First-principles data

| Compound | Space group | Case | experimental value | Method | Remark | Result |
|---|---|---|---|---|---|---|
| Zn₂Si | R3̄m | - | - | MACE-MPA-0 (machine-learned potential) | - | energy of formation 0.2 eV/atom |
| MgHfPtZn | F4̄3m | - | - | revTPSS | - | volume 17 Å³/atom |
| YSH | P6₃/mmc | constrained to the YSeH lattice | - | DD-RSH-CAM | - | calculated band gap 3.3 eV |
| TiIn | P2₁/m | - | - | r²SCAN | - | density 7.064 g/cm³; mean distance to the nearest neighbour 2.899 Å; lattice constant a 3.021 Å; lattice constant b 4.894 Å; lattice constant c 5.172 Å; β of the conventional cell 90.00 ° |
| NbMo₂Se₂Te₄ | P6̄m2 | - | - | optB88-vdW | doubtful: it includes the strain energy of another functional's geometry | energy of formation -0.4 eV/atom |
| W₂Ti | Cmmm | constrained to the W₂Mo lattice | - | GGA-PBEsol | - | density of states within about 0.2 eV of the Fermi level 1.079 states/eV per atom; Drude plasma energy (mean over directions) 6.716 eV; resistivity times mean free path, ρλ (mean over directions) 5.966 10⁻¹⁶ Ω m² |
| iron platinum | P4/mmm | constrained to the TaPt lattice | - | HSE | without LO-TO splitting | top optical phonon 149 cm-1 |
| rocksalt tantalum monocarbide | - | - | - | r²SCAN | - | density of states within about 0.2 eV of the Fermi level 0.299 states/eV per atom; mean Fermi velocity 9.989 10⁵ m/s |
| LiIn2SbTe2 | I-4m2 | -1.5% biaxial strain in the (110) plane | - | r²SCAN | - | calculated band gap 0.7 eV |
| barium thioaluminate | I422 | - | - | SG4 | doubtful | hole mass (harmonic mean over directions) 1.146 m_e |
| Y₂AgSi | Fm3̄m | - | - | rSCAN | - | energy of formation -0.5 eV/atom |
| CsHSe | Ama2 | - | - | r²SCAN | - | mean electron mass 0.37 m_e |
| MnCo2Sn | Fm-3m | +1.5% uniaxial strain along [110] | - | HSE | doubtful; without LO-TO splitting | top optical phonon 230 cm-1 |
| Y₂ZnGeO₆ | R3 | - | - | GGA-PBEsol | - | lowest optical phonon at the zone centre (negative if imaginary) 147.6 cm⁻¹; mean electronic relative permittivity 4.580; long-wavelength refractive index (mean over directions) 2.140; birefringence (extraordinary less ordinary index) -0.061 |
| AgInSn₂ | Pmm2 | - | - | r²SCAN | doubtful | density of states within about 0.2 eV of the Fermi level 0.355 states/eV per atom |
| SrBe₂N₂ | I4/mcm | - | volume = 11.93 Å³/atom (diffraction) | mBEEF | - | volume 12 Å³/atom |
| RbNaTeI₆ | P312 | - | - | GGA-PBEsol | without LO-TO splitting | top optical phonon 171 cm-1 |
| MgIr₃ | Imm2 | -2.25% biaxial strain parallel to (001) | - | MS-B86bl | - | volume 14 Å³/atom |
| Ba₄CaSe₅ | R3̄m | - | - | GGA-PBEsol | - | volume 33 Å³/atom |
| FrAg₄Br₅ | Immm | - | - | r²SCAN | - | mean electron mass 0.26 m_e |
| Nb₂CN | Pmma | - | - | rev-vdW-DF2 | - | volume 11 Å³/atom |
| Ba2CuNiO4 | C2/m | -1% biaxial strain in the (001) plane | - | HSE | - | volume 16 Å³/atom |
| TiMnRhGe | F4̄3m | -1.6% biaxial strain parallel to (001) | - | HISS | - | calculated band gap 1.2 eV |
| ZrCdGa₂ | P4/mmm | - | - | GGA-PBEsol | - | density of states within about 0.2 eV of the Fermi level 0.300 states/eV per atom; mean Fermi velocity 7.644 10⁵ m/s; shear modulus (Hill average) 56.08 GPa; Young's modulus (Hill average) 142.8 GPa; elastic constant C11 169.1 GPa; elastic constant C12 75.99 GPa |
| In₂BiSbS₂ | Cm | - | - | rVV10 | - | calculated band gap 0.5 eV |
| molybdenum digermanide | P6₂22 | - | MoGe2 (Pnma): volume = 15.65 Å³/atom (diffraction) | LAK | - | volume 15 Å³/atom |
| BaMg | Pm-3m | - | - | r²SCAN | - | density of states within about 0.2 eV of the Fermi level 0.813 states/eV per atom; mean Fermi velocity 5.288 10⁵ m/s; shear modulus (Hill average) 11.89 GPa; Young's modulus (Hill average) 28.84 GPa; elastic constant C11 25.18 GPa; elastic constant C12 12.51 GPa |
| Pb₂Mg₂S₃Se | R3̄m | - | - | HSE | - | energy of formation -1.0 eV/atom |
| CaYAuTe₃ | Cmcm | - | - | r²SCAN | - | hole mass (harmonic mean over directions) 0.319 m_e; highest zone-centre vibration of the computed cell 178.7 cm⁻¹ |
| In2Ga2AlAs5 | I-4m2 | - | - | HSE | - | calculated smallest direct gap 1.065 eV |
| YCd2AsO6 | R3 | - | - | DD-r²SCANH | - | calculated band gap 4.5 eV |
| MgHfIrTl | F4̄3m | - | - | GGA-PBEsol | - | elastic constant C44 80.51 GPa; Poisson's ratio (Hill average) 0.400 |